First-principles data

tetragonal Co3 Fe1 Ni3 Pd1 [P4mm, #99] was studied in GGA-PBE, where its D_calc equals 9.177 g/cm^3, its mean distance to the closest neighbouring atom equals 2.509 Å, its lattice constant a equals 3.591 Å, its c equals 7.230 Å and its ⟨d⟩ from the Pd site to its 12 NNs equals 2.573 Å.
Hf2TiSiO8 [I-4m2] was studied in GGA-PBEsol, where its volume equals 11.4 Å^3/atom.
Within GGA-PBEsol, trigonal C1 Ga2 N1 Ti4 [P-3m1, #164] is found to have a volume of 13.0 Å^3/atom.
Within HSE06@PBE, monoclinic Cd4 S1 Se2 Te1 [Pm, #6] is found to have a theoretical direct band gap of 1.009 eV.
Within LDA, TaNbO5 [Pm] (at 8 GPa) (remark: doubtful) is found to have a maximum first-shell bond length around tantalum of 2.066 Å.
Within r²SCAN, tetragonal Cl2 F2 Pb1 Sn1 [P4mm, #99] is found to have an effective mass of electrons of 0.45 m₀.
Within optB88-vdW, monoclinic S2 Sn1 Te2 Ti1 [Pm, #6] is found to have a ΔEf of -0.68 eV per atom.
WMo3Se2Te6 [Pm] (-0.5% biaxial strain in the (001) plane) was studied in rev-vdW-DF2, where its volume equals 24.0 Å^3/atom.
Within optB86b-vdW, litharge-type stannous oxide is found to have an isotropic shear modulus μ (Hill approximation) of 26.25 GPa, an E_VRH of 65.47 GPa, an elastic tensor component C11 of 98.97 GPa, an elastic tensor component C12 of 88.54 GPa, an elastic tensor component C13 of 16.03 GPa and an elastic tensor component C33 of 38.27 GPa.
orthorhombic Al1 In1 N3 Sc1 [Imm2, #44] (-0.5% [100] uniaxial strain) was studied in GGA-PBE, where its lattice constant a equals 3.111 Å, its length of lattice vector b equals 4.539 Å, its c equals 9.402 Å, its D_calc equals 5.722 g/cm^3, its mean distance to the closest neighbouring atom equals 2.135 Å and its minimum first-shell distance around Sc equals 2.150 Å.
Within GGA-PBEsol, NaLaSn2O6 [Imm2] (remark: doubtful) is found to have a harmonic average of the effective mass of holes over crystal directions of 1.774 m₀.
monoclinic O8 Si1 Ti3 [C2/m, #12] (biaxial ε∥ = +2%, (001) plane) was studied in PET-OMat-S+D3(BJ) (machine-learned potential), where its volume equals 10.0 Å^3/atom.
Within PBE+D3(BJ), rhombohedral indium(II) sulfide [R3m, #160] (remark: doubtful: the reference from which the result counts may be unsound) is found to have a ΔEf of -0.59 eV per atom. Experimentally, InS (Pnnm) has a formation enthalpy of -140.6 kJ/mol (298 K).
trigonal Al3 In2 N6 Y1 [P3m1, #156] was studied in GGA-PBE, where its volume equals 11.0 Å^3/atom.
orthorhombic Fe1 H2 Ti1 [Cmmm, #65] was studied in GGA-PBE, where its magnetic moment equals 0.00 μ_B/atom.
Within PET-OMat-S (machine-learned potential), Hf4CN [I-4m2] (-2.25% biaxial strain in the (001) plane) is found to have an energy relative to the unstrained structure of 22.06 meV per atom and an average in-plane stress (σxx + σyy)/2 (tensile > 0) of -10.17 GPa.
scheelite-type NaO4I (biaxial ε∥ = +1.5%, (001) plane) was studied in GGA-PBE, where its energy relative to the unstrained structure equals 0.713 meV per atom and its average in-plane stress (σxx + σyy)/2 (tensile > 0) equals 0.642 GPa.
Within TPSS, rutile TiO2 [P42/mnm] is found to have a theoretical direct band gap of 2.071 eV. As measured, TiO2 (P42/mnm) has a smallest direct gap of 3.2 eV (rutile).
Within HSE06@PBE, rhombohedral Ge1 O6 Sn1 Zn2 [R3, #146] is found to have a theoretical electronic band gap of 3.36 eV.
Within GGA-PBE, delafossite AgInO2 [R-3m] is found to have a lattice constant a of 3.340 Å, a c of 19.09 Å, a D_calc of 6.882 g/cm^3 and a mean distance to the closest neighbouring atom of 2.127 Å. In experiments on AgInO2 (R-3m), a = 3.277, c = 18.878 Å (diffraction).
Within PBE+D3(BJ), trigonal Mo1 S1 Se3 W1 [P3m1, #156] is found to have a theoretical electronic band gap of 0.72 eV.
orthorhombic Ge1 Pb5 Sn2 [Pmm2, #25] ((001) in-plane biaxial strain of +3%, no out-of-plane cell relaxation) was studied in GGA-PBEsol, where its electronic DOS in a window of about ±0.2 eV centered on the Fermi energy equals 0.244 states/eV per atom, its energy relative to the unstrained structure equals 13.95 meV per atom and its average in-plane stress (σxx + σyy)/2 (tensile > 0) equals 1.992 GPa.
Within rVV10, orthorhombic S1 Se1 Sn2 [Amm2, #38] (at a pressure of 2 GPa) is found to have a lattice constant a of 4.213 Å, a length of lattice vector b of 4.191 Å, a c of 11.57 Å, a D_calc of 5.666 g/cm^3, a mean distance to the closest neighbouring atom of 2.687 Å and a minimum first-shell distance around Sn of 2.617 Å.
tetragonal Ga1 O8 P2 Sc1 [P-4, #81] (biaxial ε∥ = -1%, (001) plane) was studied in HSEsol (remark: doubtful: it includes the strain energy of another functional's geometry), where its energy relative to the unstrained structure equals 0.537 meV per atom.